Calculated properties

When AuNi2Pb (#123) is calculated with OFR2, the mean atomic volume is 15 Å³/atom. We ran r2SCAN on HfO2 (#29) (at a pressure of 10 GPa) and found that its mean atomic volume is 11 Å³/atom. In experiments on HfO2 (P21/c) at ambient pressure, the volume is 11.53 Å³/atom (diffraction). We ran PBEsol on HgMgSe3Zn (#8) and found that its mean atomic volume is 26 Å³/atom. We ran r2SCAN on CaCdGa3 (#119) and found that its mean atomic volume is 21 Å³/atom.